{"compound": "2H-silver cobalt oxide", "space_group": "P63/mmc", "method": "r2SCAN, quasi-harmonic to first order", "r²SCAN linear thermal expansion coefficient α_c at 300 K [×10⁻⁶ K⁻¹]": 5.2}
{"compound": "Ca2La2MgTi3O12", "space_group": "P1", "method": "an optimally tuned hybrid with spin-orbit coupling", "computed band-gap energy [eV]": 4.29}
{"compound": "Sr2Al7Ge", "space_group": "P4mm", "method": "isotropic Eliashberg theory in r2SCAN", "isotropic Eliashberg T_c (r2SCAN) [K]": 0.9}
{"compound": "chalcostibite copper antimony disulfide", "system": "gap: HSE06, wavelength: 589, thickness: 500", "method": "r2SCAN+rVV10 with independent particles and HSE06's gap, at long wavelengths", "independent-particle refractive index in the long-wavelength limit": 3.348, "independent-particle birefringence Δn in the long-wavelength limit": 0.137}
{"compound": "(0001)-oriented NaSn2As2 surface", "space_group": "R-3m", "method": "r2SCAN+rVV10", "surface energy per unit area [J/m^2]": 0.67}
{"compound": "K2Mg2Cd15", "space_group": "R-3m", "method": "phonons alone in r2SCAN, at 300 K", "electron λ_mfp (300 K, r2SCAN, any SOC correction applied) [nm]": 5.5, "ρ_ph(300 K) [μΩ·cm]": 35.06}
{"compound": "Mg2In2SeS4", "space_group": "P-3m1", "method": "HSE06+D3", "atomic volume [Å^3/atom]": 22.1}
{"compound": "CsNa6Hg4", "space_group": "P4/mmm", "method": "r2SCAN, for the best-conducting or the mean polarisation", "lowest plasmon resonance energy (max-conductivity or avg. polarization) [eV]": 3.21}
{"compound": "AgGaS2", "space_group": "I-42d", "system": "temperature: 300, grain: 20", "measured": "thermal conductivity = 1.5 W/(m K) (in the basal plane, 300 K), thermal conductivity = 1.4 W/(m K) (along c, 300 K)", "method": "Boltzmann equation in PET-MAD, on a structure that the potential relaxed and DFT didn't", "wave-like tunneling fraction of κ_L at 300 K from the Boltzmann transport equation with a machine learning potential [%]": 12.75, "proportion of heat-carrying phonon scattering due to 4-phonon interactions at 300 K (Peierls-Boltzmann equation, machine-learning force field) [%]": 27.6, "phonon MFP at 50% of cumulative κ_L at 300 K from the Boltzmann transport equation with an MLIP [nm]": 10.9, "a-axis lattice thermal conductivity at 300 K (BTE, machine-learned potential) [W/(m·K)]": 1.02, "κ_lat along the b axis at 300 K from the phonon Boltzmann equation with a machine-learned potential [W/(m·K)]": 1.02, "c-axis lattice thermal conductivity at 300 K from the Boltzmann transport equation with a machine-learned potential [W/(m·K)]": 0.88}
{"compound": "Tm2Te4O11", "space_group": "C2/c", "method": "r2SCANh", "remark": "4f levels left out", "computed band-gap energy [eV]": 4.58}
{"compound": "(102)-oriented CaGa2SnAs4 surface", "space_group": "I-42m", "method": "r2SCAN+rVV10", "surface energy per unit area [J/m^2]": 0.62}
{"compound": "(001)-oriented CsAg3Te2 surface", "space_group": "C2/m", "method": "r2SCAN+rVV10", "surface energy per unit area [J/m^2]": 0.33}